First-principles data

[r2SCAN+D3(BJ)-ATM] GaAgSSe [P3m1], in the InGaSSe lattice: average DOS within approximately ±0.2 eV of the Fermi level = 0.683 states/eV per atom
[r²SCAN] AlIn3Sb2P2 [Amm2]: calculated band gap Eg = 0.25 eV
[GGA-PBEsol] anatase TiO2 [I41/amd], at 9 GPa: cell volume per atom = 10.8 Å³ per atom; vs measured: TiO2 (I41/amd) at ambient pressure: volume = 11.17 Å³/atom (diffraction)
[SevenNet-l3i5 (machine-learned potential)] HfTi3Se5O3 [Pmm2]: cell volume per atom = 20.0 Å³ per atom
[SevenNet-l3i5 (machine-learned potential)] MgZnO2 (magnesium zinc oxide) [P3m1], -3% [0001] uniaxial strain, lateral dimensions fixed: ΔE vs. the undeformed cell = 5.542 meV per atom, uniaxial stress (tension positive) = -4.720 GPa
[GGA-PBEsol] Ba2ZrTiO6 (barium zirconium titanium oxide) [P4/mmm] (remark: doubtful): electron effective mass m* = 0.66 m_e
[GGA-PBE] antifluorite Na2O, +2.4% [111] uniaxial strain, lateral dimensions fixed: average nearest-neighbor distance = 2.429 Å, minimum distance from Na to its nearest neighbors = 2.429 Å, longest Na–neighbour distance in the first coordination sphere = 2.479 Å
[GGA-PBEsol] IrMoO5 (iridium molybdenum oxide) [Pmma]: softest optical mode frequency at q = 0 (negative if unstable) = 91.43 cm-1
[PBE+D3(BJ)] GaBNAs [P-6m2], +2% [11-20] uniaxial strain, lateral dimensions fixed: softest optical mode frequency at q = 0 (negative if unstable) = 19.52 cm-1
[HSE06@PBE] CdHgZn2S4 (cadmium mercury zinc sulfide) [Cm], under biaxial strain of -1% in the (100) plane: calculated min. direct gap = 1.866 eV
[GW (G0W0 from PBEsol)] beta-Y2Si2O7 [C2/m]: calculated min. direct gap = 6.899 eV
[PET-OMat-S (machine-learned potential)] Pb2Hg3S5 (lead mercury sulfide) [I-4m2], under biaxial strain of -3% in the (001) plane: cell volume per atom = 29.8 Å³ per atom
[WC] Hg3S2Se [P-3m1]: calculated band gap Eg = 0.00 eV
[PET-OMat-S (machine-learned potential)] Ti4Se3Te5 [Pm] (remark: doubtful: it includes the strain energy of another functional's geometry): heat of formation = -0.86 eV/atom
[optB88-vdW] Mg4Se3S [Pm-3m]: bulk modulus K = 63 GPa
[DFT-LDA] Sn2Ge3Si3 [Pm]: cell volume per atom = 23.5 Å³ per atom